Computed values

Q: What does PET-MAD-S 1.6 (machine-learned potential) give for CPb$_{3}$ (No. 115)?
A: The formation energy from the elements is 0.82 eV per atom.

Task: estimate the PBE result for Cd$_{2}$SiO$_{4}$ (cadmium orthosilicate) (No. 139).
Answer: formation energy from the elements -1.55 eV per atom

Task: estimate the PBE result for Pt$_{3}$CoSiGe$_{3}$ (No. 6) (remark: doubtful: it includes the strain energy of another functional's geometry).
Answer: formation energy from the elements -0.46 eV per atom

Task: estimate the MACE-MPA-0 (machine-learned potential) result for PdNi$_{7}$ (No. 10).
Answer: formation energy from the elements 0.04 eV per atom

Task: estimate the vdW-DF result for Y$_{4}$BiAsO$_{4}$ (No. 12).
Answer: formation energy from the elements -2.87 eV per atom

Task: estimate the SevenNet-0 (machine-learned potential) result for LaAgOS (lanthanum silver oxysulfide) (No. 119).
Answer: formation energy from the elements -1.56 eV per atom

Task: estimate the PBEsol result for Zr3C2N (P63/mcm).
Answer: formation energy from the elements -1.15 eV per atom

Task: estimate the MACE-MPA-0 (machine-learned potential) result for Sc$_{3}$YIn$_{2}$Ga$_{3}$N$_{9}$ (No. 157).
Answer: formation energy from the elements -0.79 eV per atom

Task: estimate the PW91 result for MnFe3 (P2/m) (remark: doubtful: it includes the strain energy of another functional's geometry).
Answer: formation energy from the elements 0.09 eV per atom

Q: What does SevenNet-0 (machine-learned potential) give for Pd$_{5}$AuSn$_{2}$ (No. 38)?
A: The formation energy from the elements is -0.44 eV per atom.

Q: What does PBE give for Cr$_{2}$OSe (No. 115) (remark: not the ground state; doubtful: it includes the strain energy of another functional's geometry)?
A: The formation energy from the elements is -0.54 eV per atom.

Task: estimate the WC result for ordered RuGe$_{0.75}$Si$_{0.25}$ (No. 146) (remark: doubtful: it includes the strain energy of another functional's geometry).
Answer: formation energy from the elements -0.39 eV per atom

Task: estimate the r2SCAN result for Co$_{2}$Pt$_{2}$PbGe (No. 187) (remark: doubtful).
Answer: formation energy from the elements 0.12 eV per atom

Task: estimate the rSCAN result for InGa$_{2}$AlAs$_{4}$ (No. 8) (remark: doubtful: it includes the strain energy of another functional's geometry).
Answer: formation energy from the elements -0.46 eV per atom

Q: What does PBE+U give for AgCr$_{2}$Ga$_{3}$O$_{8}$ (No. 53)?
A: The formation energy from the elements is -1.80 eV per atom.

Q: What does PBEsol give for AgGaSeTe (No. 9)?
A: The formation energy from the elements is -0.31 eV per atom.

Q: What does PW91 give for Sn3PtS7Se (R3m) (remark: doubtful: it includes the strain energy of another functional's geometry)?
A: The formation energy from the elements is -0.42 eV per atom.

Task: estimate the PBEsol result for HfSnO$_{4}$ (No. 8).
Answer: formation energy from the elements -2.54 eV per atom

Q: What does WC give for CaMg$_{2}$Bi$_{2}$ (No. 164) (remark: doubtful: it includes the strain energy of another functional's geometry)?
A: The formation energy from the elements is -0.59 eV per atom.

Q: What does PBE give for Al$_{2}$TeO$_{6}$ (No. 113)?
A: The formation energy from the elements is -1.89 eV per atom.

Task: estimate the PBE result for CdZnO2 (P3m1).
Answer: formation energy from the elements -1.18 eV per atom

Q: What does PBEsol give for CdV2SnO6 (R3)?
A: The formation energy from the elements is -1.88 eV per atom.

Task: estimate the PBEsol result for PbF2 (P42/mnm).
Answer: formation energy from the elements -2.31 eV per atom
As measured, PbF2 (orthorhombic, Pnma) has a formation enthalpy of -664 kJ/mol.

Q: What does SevenNet-l3i5 (machine-learned potential) give for Ti$_{3}$V$_{3}$Al$_{2}$C$_{4}$ (No. 164)?
A: The formation energy from the elements is -0.67 eV per atom.

Q: What does PBE give for KYSn$_{2}$O$_{6}$ (No. 123)?
A: The formation energy from the elements is -2.02 eV per atom.

Task: estimate the r2SCAN result for BaCuTeF (No. 129) (remark: doubtful: it includes the strain energy of another functional's geometry).
Answer: formation energy from the elements -2.09 eV per atom

Task: estimate the PBEsol result for Rh2CoPtAl4 (P4/mmm).
Answer: formation energy from the elements -0.91 eV per atom

Task: estimate the PET-MAD-S 1.6 (machine-learned potential) result for MgZnAsCl (No. 156).
Answer: formation energy from the elements -0.70 eV per atom

Task: estimate the RPBE result for HfSiO4 (Cmmm) (remark: doubtful: it includes the strain energy of another functional's geometry).
Answer: formation energy from the elements -2.59 eV per atom
In experiments on HfSiO4 (I41/amd), the formation enthalpy is -3.542 eV/atom (powder, 298 K, drop solution calorimetry).

Task: estimate the r2SCAN result for Ta$_{3}$Hf$_{5}$Si$_{8}$ (No. 25) (remark: doubtful: it includes the strain energy of another functional's geometry).
Answer: formation energy from the elements -0.35 eV per atom

Task: estimate the PBEsol result for Ag$_{5}$CuSn$_{2}$ (No. 6).
Answer: formation energy from the elements -0.02 eV per atom

Q: What does PET-OMat-S (machine-learned potential) give for LuTbTe2 (R-3m)?
A: The formation energy from the elements is -1.21 eV per atom.